At the TM level, the (11-20) facet of NaCd4P3 (R-3m) (slab thickness = 4.3 Å) shows a computed smallest direct gap of 0.824 eV. According to HSE06 hybrid DFT, Rb2LiIrH6 (P-3m1) has a computed smallest direct gap of 4.784 eV. According to HSE06 hybrid DFT, the (100) facet of Ga5P2As2Sb (C2) (slab thickness = 17.9 Å) has a computed smallest direct gap of 1.635 eV. According to TASK, the (100) surface of Ag3BrI2 (Imm2) (11.3 Å film) has a computed smallest direct gap of 2.711 eV. According to r²SCAN+rVV10, WMo2Se3Te3 (Cm) has a computed smallest direct gap of 1.449 eV. At the HSEsol level, InAs (P42/mnm) shows a computed smallest direct gap of 0.396 eV. When InAs (zincblende, F-43m) is measured, the band gap is 0.36 eV (300 K, direct). According to HSE06 hybrid DFT, the (11-20) surface of CsO3Br (R3m) (12.9 Å film) has a computed smallest direct gap of 6.074 eV. At the HSE06 hybrid DFT level, the (100) surface of Cd2Hg3Te5 (Imm2) (9.2 Å film) shows a computed smallest direct gap of 1.565 eV. According to HSE06 hybrid DFT, a (11-20) film of Ca2SF2 (about 10 Å thick (on the ordered crystal's own axes)) has a computed smallest direct gap of 3.968 eV. At the HSE06 hybrid DFT level, CdGeO3 perovskite (Pnma) shows a computed smallest direct gap of 2.989 eV. At the DFT-LDA level, the (010) facet of MgBe2Se3 (Cc) (slab thickness = 17.3 Å) shows a computed smallest direct gap of 2.704 eV. At the HSE06+D3 level, an ultrathin sheet of InTe (R-3m) (2-layer-thick film) shows a computed smallest direct gap of 1.588 eV and a hole mass (harmonic mean over directions) of 2.359 m_e. When InTe (P63/mmc) is measured, the band gap is 1.8 eV (film, 2 layers, scanning tunnelling spectroscopy).